{"compound": "Mn1 Mo1 (010)", "space_group": "Cmmm", "system": "16.9 Å film", "method": "DFT (PBEsol)", "remark": "doubtful", "net magnetic moment [μB per atom]": 0.64}
{"compound": "Co1 Fe1", "system": "(110) film, about 8 Å thick, with Pt for the outermost Fe", "method": "r2SCAN meta-GGA", "net magnetic moment [μB per atom]": 1.80}
{"compound": "Br2 Ni1", "space_group": "R-3m", "system": "sheet, 4 layers", "method": "PBE+D3(BJ)", "net magnetic moment [μB per atom]": 0.67}
{"compound": "Mn2 Sb1 (100)", "space_group": "P4/nmm", "system": "3.9 Å film", "method": "RPBE", "remark": "not the ground state", "net magnetic moment [μB per atom]": 2.35}
{"compound": "Fe1 Ni1", "space_group": "Pmmn", "method": "DFT-LDA", "net magnetic moment [μB per atom]": 1.49, "lab value": "Fe0.5Ni0.5 (alloy, Fm-3m): saturation moment per atom = 1.69 μB (experimental value quoted from Swartzendruber et al.)"}
{"compound": "Fe2CoNiB2", "space_group": "Cm", "method": "DFT-LDA", "net magnetic moment [μB per atom]": 0.94}
{"compound": "As1 Mn2 P1 S6", "space_group": "Cm", "system": "sheet, 1 layer", "method": "DFT-LDA", "net magnetic moment [μB per atom]": 0.40}
{"compound": "TiO2", "system": "(001) film, about 9 Å thick, with Se for the outermost O", "method": "DFT-LDA", "net magnetic moment [μB per atom]": 0.07}
{"compound": "Cr1 O3 V1", "space_group": "R3c", "method": "DFT (PBEsol)", "remark": "not the ground state", "net magnetic moment [μB per atom]": 1.00}
{"compound": "PbCaRu2O6", "space_group": "I-42m", "method": "DFT (PBE)", "net magnetic moment [μB per atom]": 0.34}
{"compound": "hcp Co (0001)", "system": "15.8 Å film", "method": "DFT (PBEsol)", "net magnetic moment [μB per atom]": 1.60}
{"compound": "Nb1 O4 Ti1", "space_group": "I-4m2", "method": "DFT (PBEsol)", "net magnetic moment [μB per atom]": 0.11}
{"compound": "perovskite CaMnO3 (100)", "space_group": "Pnma", "system": "10.6 Å film", "method": "LAK", "remark": "not the ground state", "net magnetic moment [μB per atom]": 0.60}
{"compound": "Ni2 Pt1", "system": "(001) film, about 12 Å thick ({110} on the underlying cubic axes)", "method": "DFT (PBEsol)", "net magnetic moment [μB per atom]": 0.58}
{"compound": "Cl3 V1", "space_group": "R-3", "system": "sheet, 1 layer", "method": "PBE+D3(BJ)", "net magnetic moment [μB per atom]": 0.50}
{"compound": "Cu1 F8 Rh1", "space_group": "Imm2", "method": "DFT (PBEsol)", "net magnetic moment [μB per atom]": 0.20}
{"compound": "Hf1 S4 V1", "space_group": "P2/c", "method": "r2SCAN+rVV10", "net magnetic moment [μB per atom]": 0.17}
{"compound": "Co1 Fe2", "space_group": "Fmmm", "method": "RPBE", "net magnetic moment [μB per atom]": 2.26}
{"compound": "Al1 Fe1", "space_group": "Pm-3m", "method": "DFT (PBEsol)", "net magnetic moment [μB per atom]": 0.35}
{"compound": "Eu1 O1", "system": "(110) film, about 9 Å thick", "method": "HSE06 hybrid DFT", "net magnetic moment [μB per atom]": 3.50}
{"compound": "bcc Fe", "space_group": "Im-3m", "method": "DFT (PBE)", "net magnetic moment [μB per atom]": 2.14, "lab value": "saturation moment per atom = 2.22 μB (bulk)"}
{"compound": "Mo1 Re1 S4 Se4 W2", "system": "sheet", "method": "DFT (PBEsol)", "net magnetic moment [μB per atom]": 0.06}
{"compound": "Al2 Co1 Mn1", "space_group": "P4/mmm", "method": "r2SCAN meta-GGA", "remark": "doubtful", "net magnetic moment [μB per atom]": 0.46}
{"compound": "Bi1 Mn1 (10-10)", "space_group": "P63/mmc", "system": "14.9 Å film", "method": "DFT (PBE)", "net magnetic moment [μB per atom]": 1.79}
{"compound": "Fe1 Mn1 Te2 (10-10)", "space_group": "P-3m1", "system": "10.8 Å film", "method": "DFT-LDA", "net magnetic moment [μB per atom]": 1.33}
{"compound": "Fe1 Pd1 (11-20)", "space_group": "R-3m", "system": "9.5 Å film", "method": "DFT (PBEsol)", "net magnetic moment [μB per atom]": 1.64}
{"compound": "Co1 Cu1 (10-10)", "space_group": "P-3m1", "system": "6.5 Å film", "method": "DFT (PBE)", "net magnetic moment [μB per atom]": 0.85}
{"compound": "Cu3 Ni1 (11-20)", "space_group": "R-3m", "system": "7.5 Å film", "method": "DFT (PBEsol)", "net magnetic moment [μB per atom]": 0.09}
{"compound": "NaCrSe2", "system": "(11-20) film, about 8 Å thick (on the ordered crystal's own axes), with Hg for the outermost Na", "method": "HSE06 hybrid DFT", "net magnetic moment [μB per atom]": 0.62}
{"compound": "VNbO4", "space_group": "Cmmm", "method": "PBE+U", "net magnetic moment [μB per atom]": 0.32}
{"compound": "Co3 Fe1 (111)", "space_group": "Pm-3m", "system": "4.0 Å film", "method": "DFT (PBEsol)", "remark": "doubtful", "net magnetic moment [μB per atom]": 1.90}
{"compound": "L12 Fe3Pt (111)", "system": "8.6 Å film", "method": "DFT (PBE)", "net magnetic moment [μB per atom]": 2.22}